Computed values

[GGA-PBEsol] L12 MnNi3 (Pm-3m): a = 3.504 Å, density = 8.913 g/cc, average nearest-neighbour interatomic distance = 2.478 Å; vs experiment: a = 3.593 Å (diffraction)
[GGA-PBE] ZrSnO4 (Cmmm) (remark: without LO-TO splitting): maximum zone-center phonon frequency (no LO-TO splitting) = 722 1/cm
[GGA-PBE] In3AlSb4 (Amm2): formation energy per atom = -0.12 eV per atom
[HSE06@PBE] Rb2TaNbO6 (Pmm2), at 10 GPa: theoretical band gap = 3.75 eV
[revPBE] MoSeTe, two-dimensional structure, uniaxial strain of +1.5% in the sheet plane, transverse to the shortest primitive vector: energy relative to the unstrained structure = 1.863 meV/atom, uniaxial membrane stress (negative in compression) = 1.247 N/m
[GGA-PBEsol] InSb (P4/mmm), on the lattice of BiSb: DOS near E_F (about ±0.2 eV) = 0.591 states/eV per atom
[GGA-PBEsol] NaCuS (P4/nmm): elastic constant C13 = 36.23 GPa, elastic constant C33 = 84.11 GPa, elastic constant C44 = 28.67 GPa, ν_VRH = 0.276, longitudinal sound speed in the polycrystalline material = 4.818 km s⁻¹, v_t (polycrystal) = 2.680 km s⁻¹
[GGA-PBE] chromium germanium tritelluride, two-dimensional structure, in-plane ε_xx = ε_yy = -2.4%: WF = 4.48 eV
[GGA-PBE] W7Mo (C2/m), ε = +1.6% along [010], all other strain components zero: DOS near E_F (about ±0.2 eV) = 0.484 states/eV per atom, energy relative to the unstrained structure = 5.783 meV/atom, uniaxial stress (+ tensile, − compressive) = 7.338 GPa
[GGA-PBE] Ta2ZnPb (Pmmm): cell volume per atom = 19.1 A^3/atom
[revPBE] SiGe (P63/mmc): DOS near E_F (about ±0.2 eV) = 0.372 states/eV per atom, average Fermi velocity = 11.37 10⁵ m/s, energy per atom referenced to the P-3m1 structure = 328.2 meV/atom
[SevenNet-0 (machine-learned potential)] tin monotelluride, two-dimensional structure (remark: doubtful; without LO-TO splitting): maximum zone-center phonon frequency (no LO-TO splitting) = 132 1/cm
[LDA] germanium oxide (I41/amd): energy difference ΔE vs. the rutile-type polymorph = 89.79 meV/atom
[revTPSS] TaSbSe5 (I4mm) (remark: doubtful: it includes the strain energy of another functional's geometry): formation energy per atom = 0.06 eV per atom
[rev-vdW-DF2] MoSeS (P-3m1), -1.5% uniaxial strain along [11-20], other dimensions held: theoretical min. direct gap = 0.884 eV
[AM05] FeSi-type OsSi (P213): cell volume per atom = 13.3 A^3/atom; vs experiment: volume 13.22 Å³/atom (diffraction)
[revPBE+SOC] TiMo3N4 (C2/m) (remark: doubtful: it includes the strain energy of another functional's geometry): formation energy per atom = -0.53 eV per atom
[r²SCAN] La2In (P63/mmc): a = 5.638 Å, c = 7.163 Å, density = 6.614 g/cc, average nearest-neighbour interatomic distance = 3.364 Å; vs experiment: a = 5.636, c = 7.065 Å (powder)
[PBE0@PBE] orthorhombic germanium(II) selenide, ε = -4.5% along [001], all other strain components zero: theoretical band gap = 1.27 eV; vs experiment: unstrained GeSe (Pnma): band gap 1.0 eV (single crystal, optical absorption)
[GGA-PBE] NbAl (P4/mmm): density = 5.910 g/cc, average nearest-neighbour interatomic distance = 2.832 Å, a = 2.832 Å, c = 4.200 Å, mean Nb-site bond distance (CN = 12) = 2.879 Å
[r2SCAN+rVV10] TaReS4 (P-6m2): formation energy per atom = -0.87 eV per atom
[rigid-ion Morse (force field)] MgZnO2 (C2/m), +3% [010] uniaxial strain: cell volume per atom = 9.4 A^3/atom
[EAM (force field)] Pd3Pt (Pm-3m), same cell size and shape as Fe3Pt: longitudinal sound speed in the polycrystalline material = 6.073 km s⁻¹, v_t (polycrystal) = 2.314 km s⁻¹, Debye temperature from elastic constants = 342.0 K
[GGA-PBEsol] Ni5AuSn2 (Amm2), -4.5% [010] uniaxial strain: avg. transverse strain ε_T = 1.583 %
[GFN1-xTB (tight binding)] ZrSe2, sheet: in-plane ⟨Y_2D⟩ = 44.80 N/m
[vdW-DF-cx] simple cubic elemental tin: elastic constant C44 = 4.52 GPa, ν_VRH = 0.368; vs experiment: Sn (I41/amd): Poisson's ratio 0.33 (293 K, annealed)
[GGA-PBE] Co2RuO4 (Imma), -1% [010] uniaxial strain: longest center-to-vertex distance in the Co coordination polyhedron = 1.955 Å, avg. transverse strain ε_T = 0.319 %
[r²SCAN] Zr5Al2C3 (R-3m), (0001) in-plane biaxial strain of -1%: DOS near E_F (about ±0.2 eV) = 0.252 states/eV per atom
[PET-OMat-S (machine-learned potential)] MnNi2Co (P3m1): elastic constant C44 = 71.62 GPa, ν_VRH = 0.247, longitudinal sound speed in the polycrystalline material = 5.449 km s⁻¹, v_t (polycrystal) = 3.159 km s⁻¹, Debye temperature from elastic constants = 472.5 K
[GGA-PBE] K2MgHfO4 (C2/m): cell volume per atom = 14.0 A^3/atom
[PBE+U] CrS2O6 (P21/c): highest spin moment of any atom = 2.880 μB
[SevenNet-l3i5 (machine-learned potential)] Ta4C5 (I4/m): modulus of rigidity (Hill average) = 153.7 GPa, isotropic Young's modulus in the Voigt–Reuss–Hill (VRH) scheme = 386.6 GPa, elastic constant C11 = 486.0 GPa, elastic constant C12 = 131.1 GPa, elastic constant C13 = 145.5 GPa, elastic constant C33 = 586.3 GPa